First-principles data

SevenNet-0 (machine-learned potential) gives CsAu2PO4 in I-42m a mean atomic volume of 16.7 Å³ per atom.

PBEsol predicts that HfNi4S4 in I-42m has a mean atomic volume of 16.0 Å³ per atom.

HSE06 gives TiTa2NiSi4 in Pm a mean atomic volume of 14.5 Å³ per atom.

PET-OMAD-S (machine-learned potential) gives LuTaN2 in P6_3/mmc a mean atomic volume of 11.3 Å³ per atom.

MACE-MPA-0 (machine-learned potential) predicts that Zr3TiCo4Ge4 in Pm (+0.8% uniaxial strain along [100]) has a mean atomic volume of 15.3 Å³ per atom.

HSE06 predicts that Ti3V3C4 in P3m1 has a mean atomic volume of 11.2 Å³ per atom.

r2SCAN gives CoNi3Si4 in R3 (+3% (11-20) biaxial strain) a mean atomic volume of 11.3 Å³ per atom.

r2SCAN+D4 predicts that bismuth selenide bromide in P2_1/m has a mean atomic volume of 32.3 Å³ per atom.

PET-OMAD-S (machine-learned potential) gives Ti6CuRhPt4 in Cmmm a mean atomic volume of 14.7 Å³ per atom.

r2SCAN predicts that Hf2Ir2Co2InPb in P-4m2 has a mean atomic volume of 16.7 Å³ per atom.

Measurements on SiO2 (C2/c) find a volume of 12.67 Å³/atom (298 K, diffraction). PBEsol predicts that moganite (silicon(IV) oxide) has a mean atomic volume of 13.0 Å³ per atom.

PBEsol gives LaW2Si2C in P4/mmm a mean atomic volume of 16.1 Å³ per atom.

HSE06+D3 gives silicon tetrahydride in C2/c (at a pressure of 4 GPa) (remark: doubtful: two programs disagree under rev-vdW-DF2) a mean atomic volume of 9.1 Å³ per atom.

PBEsol gives BaCeFe2O6 in P4/mmm (remark: doubtful) a mean atomic volume of 11.1 Å³ per atom.

SOGGA predicts that tricalcium dinitride in P-3m1 has a mean atomic volume of 16.8 Å³ per atom.

In the lab, PdGe (Pnma) shows a volume of 15.75 Å³/atom (diffraction). r2SCAN gives MnP-type palladium monogermanide a mean atomic volume of 16.1 Å³ per atom.

When Cu2HgSnSe4 (I-42m) is measured, the volume is 24.25 Å³/atom (diffraction). PBEsol+D3(BJ) predicts that Cu2HgSnSe4 in I-4 has a mean atomic volume of 24.1 Å³ per atom.

rMS-RPBEl predicts that AlB2NSb2 in P3m1 has a mean atomic volume of 16.1 Å³ per atom.

HSE06 gives B6As5Sb in Cm (-1% (001) biaxial strain) a mean atomic volume of 14.0 Å³ per atom.

r2SCAN gives Mo2IrPt5 in Amm2 (-1% (001) biaxial strain) a mean atomic volume of 15.0 Å³ per atom.

r2SCAN predicts that W3Ta2MoAl2 in Pm has a mean atomic volume of 15.9 Å³ per atom.

r2SCAN+D3(BJ) predicts that AlSeCl in Pmmn (at a pressure of 1 GPa) has a mean atomic volume of 20.7 Å³ per atom.

In the lab, VTe2 (C2/m) shows a volume of 24.47 Å³/atom (diffraction). LDA predicts that vanadium(IV) telluride in Pa-3 has a mean atomic volume of 23.6 Å³ per atom.

When FeF2 (P42/mnm) is measured, the volume is 12.17 Å³/atom (diffraction). PBEsol gives FeF2 in I4/mmm a mean atomic volume of 10.6 Å³ per atom.